Simulation summary

| Crystal | Space group | System | Functional | Remark | Result | observed |
|---|---|---|---|---|---|---|
| HfTa4C5 | C2/m | -0.8% uniaxial strain along [010] | GGA-PBEsol | - | density of states within about 0.2 eV of the Fermi level 0.269 states/eV per atom; energy relative to the unstrained cell 1.186 meV/atom; uniaxial stress, positive in tension -4.224 GPa | - |
| monoclinic Al2MoW | C2/m, #12 | - | rev-vdW-DF2 | - | density of states within about 0.2 eV of the Fermi level 0.519 states/eV per atom; mean Fermi velocity 6.473 10⁵ m/s | - |
| hcp Hf | P63/mmc | - | r2SCAN+SOC | - | density of states within about 0.2 eV of the Fermi level 0.680 states/eV per atom; mean Fermi velocity 4.439 10⁵ m/s | - |
| tetragonal CrO2 | P4_2/mnm, #136 | in the MoO2 lattice | GGA-PBEsol | doubtful | density of states within about 0.2 eV of the Fermi level 0.248 states/eV per atom; spin polarisation near the Fermi level 100 % | - |
| tetragonal Ru3TaW4 | P4/mmm, #123 | - | PW91 | - | density of states within about 0.2 eV of the Fermi level 0.918 states/eV per atom | - |
| monoclinic PtSe4Ti | P2/m, #10 | 2 GPa | LDA | doubtful | density of states within about 0.2 eV of the Fermi level 0.306 states/eV per atom | - |
| cubic Ta | Im-3m, #229 | - | r²SCAN | - | density of states within about 0.2 eV of the Fermi level 1.256 states/eV per atom; mean Fermi velocity 6.176 10⁵ m/s; Drude plasma energy (mean over directions) 8.855 eV; resistivity times mean free path, ρλ (mean over directions) 4.337 10⁻¹⁶ Ω m² | plasma energy = 6.2 eV |
| cubic CCr6Cu2N | Fm-3m, #225 | +3.6% (111) biaxial strain | LDA | - | density of states within about 0.2 eV of the Fermi level 1.335 states/eV per atom | - |
| Cu3Au-type MnPt3 | - | - | GGA-PBE | - | density of states within about 0.2 eV of the Fermi level 0.762 states/eV per atom; mean Fermi velocity 4.127 10⁵ m/s; spin polarisation near the Fermi level 23.15 %; largest spin moment on one atom 3.701 μB | ordered moment = 3.6 μB (Cu3Au type, for Mn, 77 K, neutron diffraction and magnetization) |
| hexagonal CrGe3La | P6_3/mmc, #194 | +1.5% (11-20) biaxial strain | GGA-PBE | - | density of states within about 0.2 eV of the Fermi level 0.428 states/eV per atom; spin polarisation near the Fermi level -35.44 %; largest spin moment on one atom 1.540 μB; energy relative to the unstrained cell 4.803 meV/atom; mean in-plane stress, positive in tension 2.714 GPa | unstrained CrGe3La (hexagonal BaNiO3-type, P63/mmc): ordered moment = 1.22 μB (for Cr, neutron diffraction) |
| AuIn | P4/mmm | started as Cmmm | GGA-PBEsol | doubtful | density of states within about 0.2 eV of the Fermi level 0.260 states/eV per atom; mean Fermi velocity 12.61 10⁵ m/s | - |
| S2V | - | ultrathin sheet | WC | - | density of states within about 0.2 eV of the Fermi level 0.771 states/eV per atom | - |
| orthorhombic CGeSi2 | Pmn2_1, #31 | - | PBE+D3 | - | density of states within about 0.2 eV of the Fermi level 0.128 states/eV per atom | - |
| monoclinic CoPd2PtSi4 | Pm, #6 | - | GGA-PBEsol | - | density of states within about 0.2 eV of the Fermi level 0.244 states/eV per atom | - |
| zinc-blende NiO | - | - | GGA-PBE | - | density of states within about 0.2 eV of the Fermi level 0.906 states/eV per atom; mean Fermi velocity 2.454 10⁵ m/s; spin polarisation near the Fermi level -50.53 %; largest spin moment on one atom 1.429 μB | NiO (Fm-3m): ordered moment = 2.2 μB (for Ni, 300 K, magnetic X-ray scattering) |
| hexagonal AgAu2Sn | P-6m2, #187 | +1% (0001) biaxial strain | GGA-PBE | - | density of states within about 0.2 eV of the Fermi level 0.482 states/eV per atom | - |
| NaRhPtBi | F-43m | - | GGA-PBEsol | - | density of states within about 0.2 eV of the Fermi level 0.890 states/eV per atom; mean Fermi velocity 2.635 10⁵ m/s | - |
| orthorhombic CuIn2P | Cmcm, #63 | in the Na2CuP lattice | PBEsol+D3(BJ) | doubtful | density of states within about 0.2 eV of the Fermi level 0.393 states/eV per atom | - |
| AuCuIn8 | C222 | -1.5% biaxial strain in the (001) plane | GGA-PBE | doubtful | density of states within about 0.2 eV of the Fermi level 0.364 states/eV per atom | - |
| Co2Ag2In3Al3 | Pm | -4.5% biaxial strain in the (001) plane | SCAN | - | density of states within about 0.2 eV of the Fermi level 0.350 states/eV per atom | - |
| tetragonal Al5AsN2P2 | I-4m2, #119 | - | BLYP | - | density of states within about 0.2 eV of the Fermi level 0.040 states/eV per atom | - |
| trigonal BNS2Ti4 | P-3m1, #164 | - | GGA-PBEsol | doubtful | density of states within about 0.2 eV of the Fermi level 0.196 states/eV per atom | - |
| hexagonal Ag2Ba2BiP | P-6m2, #187 | +1.5% (11-20) biaxial strain | r2SCAN+D3(BJ) | doubtful | density of states within about 0.2 eV of the Fermi level 0.060 states/eV per atom | - |
| TiNbN2 | P4/mmm | -0.8% uniaxial strain along [001] | GGA-PBEsol | doubtful: the k-mesh, or the interpolation on it, may be too coarse | density of states within about 0.2 eV of the Fermi level 0.455 states/eV per atom; mean Fermi velocity 7.786 10⁵ m/s | - |